DFT results

| Compound | Space group | System | Functional | Remark | Result | expt. |
|---|---|---|---|---|---|---|
| monoclinic W4Se3Te5 | Pm, no. 6 | (001) plane strained biaxially by +1% | r²SCAN+D3(BJ) | - | largest W–ligand distance in the first coordination shell 2.868 Å; εzz (z normal to the (001) plane) -0.835 % | - |
| AlSb | F-43m | - | RPBE+D4 | - | calculated bandgap 1.3 eV | band gap = 1.6 eV (300 K) |
| W3TeO12 | Pmmm | - | DFT-PBEsol | - | calculated bandgap 1.2 eV | - |
| TaW3Mo2 | Amm2 | +2.25% shear strain between [100] and [001] | DFT-PBEsol | - | DOS near EF (about ±0.2 eV) 0.442 states/eV per atom; strain energy per atom 3.176 meV atom⁻¹; shearing stress (τ) 2.877 GPa | - |
| Ge7Si | Cm | - | GFN1-xTB (tight binding) | - | volume per atom 24 Å^3/atom | - |
| monoclinic PbGe3Se4 | Cm, no. 8 | - | DFT-r2SCAN | doubtful: it includes the strain energy of another functional's geometry | ΔHf -0.3 eV/atom | - |
| SnZrF6 | - | atomically thin sheet, -0.5% in-plane biaxial strain | DFT-PBEsol | - | ionisation energy 7.0 eV | - |
| tetragonal In4NPAs2 | I-4, no. 82 | - | DFT-r2SCAN | - | volume per atom 24 Å^3/atom | - |
| tetragonal TaSiAs | P4/nmm, no. 129 | (001) plane strained biaxially by +0.5% | DFT (LDA) | - | DOS near EF (about ±0.2 eV) 0.262 states/eV per atom | - |
| orthorhombic W2Ta | Fmmm, no. 69 | - | EAM (force field) | - | lowest zone-center optical phonon frequency (negative if imaginary) 87.20 cm-1 | - |
| monoclinic Ge4S3Se5 | C2, no. 5 | (001) plane strained biaxially by -1% | SevenNet-l3i5 (machine-learned potential) | - | volume per atom 27 Å^3/atom | - |
| B2NAs | P-6m2 | - | rev-vdW-DF2 | - | calculated bandgap 0.5 eV | - |
| Cu4AuAgSn4 | Pm | - | DFT-r2SCAN | doubtful: it includes the strain energy of another functional's geometry | ΔHf 0.1 eV/atom | - |
| HfZrO4 | P-4m2 | - | GW (G0W0@PBE) | - | calculated smallest direct gap 6.041 eV | - |
| CdI2-type HfSe2 | - | (0001) biaxial strain, ε∥ = +1.5%, ε⊥ = 0 | PBE+D3(BJ) | - | calculated smallest direct gap 1.297 eV | unstrained HfSe2 (1T, P-3m1): smallest direct gap = 2.02 eV (reflectivity) |
| AlN | F-43m | - | DFT-HSE06 | - | calculated smallest direct gap 5.345 eV | AlN (F-43m): smallest direct gap = 5.93 eV (film, spectroscopic ellipsometry) |
| tetragonal Cs5Cl4I | P4/mmm, no. 123 | - | DFT-r2SCAN | doubtful: it includes the strain energy of another functional's geometry | ΔHf -2.1 eV/atom | - |
| HfSiC2 | R3m | - | DFT-PBE | - | cell parameter a 3.310 Å; cell length c 16.79 Å; mass per unit volume 7.211 g/cm³; avg. NN distance rNN 1.976 Å | - |
| orthorhombic YCrO3 | - | - | AM05 | not the ground state | maximum local spin moment 2.668 μ_B | ordered moment = 2.96 μB (for Cr, 4.2 K) |
| tetragonal HfSnO4 | P-4m2, no. 115 | - | DFT-r2SCAN | - | calculated bandgap 2.6 eV | - |
| rhombohedral Pd3In2 | R-3m, no. 166 | fixed Li3In2 cell | DFT (LDA) | - | DOS near EF (about ±0.2 eV) 0.445 states/eV per atom | - |
| trigonal Ba3CdV2O9 | P-3m1, no. 164 | fixed Ba3CdTa2O9 cell | DFT-PBE | - | avg. NN distance rNN 2.114 Å; average nearest-neighbor distance at the 6-coordinate V site 1.989 Å | - |
| monoclinic Sn3GeSi8 | Cm, no. 8 | under uniaxial strain of +2% in the [010] direction | DFT-PBEsol | - | cell parameter a 14.94 Å; unit-cell edge length b 4.112 Å; cell length c 9.635 Å; mass per unit volume 3.816 g/cm³; avg. NN distance rNN 2.426 Å; shortest center-to-vertex distance in the Sn coordination polyhedron 2.547 Å | - |
| KBiS2 | R-3m | on the lattice of TlBiS2 | SevenNet-l3i5 (machine-learned potential) | without LO-TO splitting | highest optical phonon frequency at Γ 233 cm-1 | - |